Computed values

According to SOGGA, KLiO (F-43m) (remark: without LO-TO splitting) has a highest phonon wavenumber at q = 0 (without LO–TO splitting) of 310 1/cm.
According to DFT (PBEsol), monoclinic NaO₃ (sodium ozonide) (P2₁, No. 4) (at a pressure of 10 GPa) (remark: doubtful: the cells may differ in a second way, such as a distortion that only some of them made, so their differences needn't come from the stated change) has a cell volume per atom of 9.9 Å3/atom. When NaO3 (Imm2) at ambient pressure is measured, the volume is 13.33 Å³/atom (diffraction).
According to AM05, monoclinic Ga₄N₃Sb (Pm, No. 6) (remark: doubtful: it includes the strain energy of another functional's geometry) has a formation energy from the elements of -0.07 eV atom⁻¹.
At the optB86b-vdW level, monoclinic InNSc₂ (C2/m, No. 12) shows a near-Fermi-level density of states (DOS, window half-width ≈ 0.4 eV) of 0.534 states/eV per atom.